| formula | space group | system | lab value | theory | remark | result |
|---|---|---|---|---|---|---|
| NaLi2F3 | P2/m | biaxially strained by +0.5% in the (010) plane | - | HSE06@PBE | - | calculated minimum direct band gap 9.783 eV |
| Sr3HfTi2O9 | P-3m1 | +3% biaxial strain in the (0001) plane, other dimensions held | - | HSE | - | calculated band gap 3.50 eV |
| Sn3SiGe4 | P-43m | biaxially strained by +1.6% in the (001) plane | - | PET-MAD-S 1.6 (machine-learned potential) | - | E(ε) − E(0) 3.426 meV/atom; ⟨σ∥⟩ (tension positive) 1.271 GPa |
| protoenstatite (MgSiO3) | - | biaxially strained by +2.4% in the (001) plane | - | rigid-ion Morse (force field) | - | E(ε) − E(0) 6.787 meV/atom; ⟨σ∥⟩ (tension positive) 3.807 GPa |
| α-GeTe | - | biaxially strained by +0.8% in the (0001) plane | unstrained GeTe (rhombohedral ferroelectric, R3m): highest zone-centre phonon 127 cm⁻¹ (Raman scattering) | PET-MAD-S 1.6 (machine-learned potential) | without LO-TO splitting | highest Γ-point phonon frequency 144 1/cm |
| MoNi | P4/mmm | (001) biaxial strain, ε∥ = +1.6%, ε⊥ = 0 | - | LDA | - | density of states N(E) averaged over approximately EF ± 0.2 eV 1.088 states/eV per atom; average electron speed at the Fermi level 3.823 10⁵ m/s; E(ε) − E(0) 12.04 meV/atom; ⟨σ∥⟩ (tension positive) 9.422 GPa |
| Ta5V2C6Si | R3m | biaxially strained by +3% in the (0001) plane | - | PET-OMat-S (machine-learned potential) | - | mean atomic volume 11.8 Å³ per atom |
| InBa2NbO6 | P4/mmm | at 1.5 GPa | - | GGA-PBE | doubtful: the gap is so narrow that the bands may be crossed or inverted | calculated minimum direct band gap 1.431 eV |
| CuO | P4/nmm | - | - | LDA (VWN) | doubtful: it includes the strain energy of another functional's geometry | total-energy difference E − E_I4/mmm 61.43 meV/atom |
| PbSi2CGe2 | Imm2 | - | - | GGA-PBEsol | - | density of states N(E) averaged over approximately EF ± 0.2 eV 0.384 states/eV per atom |
| HgZnS2 | P6_3mc | at 1.5 GPa | - | PET-MAD-S 1.6 (machine-learned potential) | - | mean atomic volume 22.1 Å³ per atom |
| ilmenite-type MnGeO3 | R-3 | at 5 GPa | - | HSE | - | magnetization M 0.00 μ_B/atom |
| La2Ag2Zr3O10 | I4/mmm | - | - | LDA | - | E_f -3.01 eV atom⁻¹ |
| V2MoReS8 | - | 2D sheet | - | r²SCAN | - | vacuum work function 5.90 eV |
| InGaTe2 | I4/mcm | - | - | GGA-PBE | without LO-TO splitting | highest Γ-point phonon frequency 225 1/cm |
| Al2SeS | P6_3mc | - | - | PET-OMat-S+D3(BJ) (machine-learned potential) | - | compression modulus 33 GPa |
| cubic perovskite LaAlO3 | - | biaxially strained by +1% in the (111) plane | unstrained LaAlO3 (rhombohedral perovskite, R-3c): band gap 5.5 eV (single crystal, 300 K, VUV optical absorption) | GGA-PBE | - | calculated minimum direct band gap 3.518 eV |
| PbGe3Si2N8 | Pm | - | - | PBE0@PBE | - | calculated band gap 3.09 eV |
| Li2AuSb | F-43m | +2.4% axial strain in the [111] direction | - | GGA-PBEsol | - | density of states N(E) averaged over approximately EF ± 0.2 eV 0.085 states/eV per atom; E(ε) − E(0) 3.244 meV/atom; σ_uniaxial (tensile > 0) 2.585 GPa |
| Cs4SeS4 | P-43m | - | - | AM05 | - | CBM effective mass 2.48 m_e |
| GaS | R-3m | -3% uniaxial strain along [1-100] | unstrained GaS (P63/mmc): volume 21.57 Å³/atom (diffraction) | PET-MAD-S 1.6+D3(BJ) (machine-learned potential) | - | mean atomic volume 21.1 Å³ per atom |
| PbSiGe2 | P-4m2 | - | - | optB88-vdW | - | frequency of the lowest Γ-point optical mode (negative values denote imaginary frequencies) 48.27 1/cm |
| Cs5RbF6 | P-3m1 | - | - | GGA-PBEsol | - | directionally averaged hole effective mass (harmonic mean) 2.632 m_e; isotropic shear modulus μ (Hill approximation) 11.16 GPa; E_Hill 29.27 GPa; elastic constant C11 39.80 GPa; elastic constant C12 17.25 GPa |
| GaSc2Al3N6 | Amm2 | - | - | mBJ | - | calculated minimum direct band gap 2.786 eV |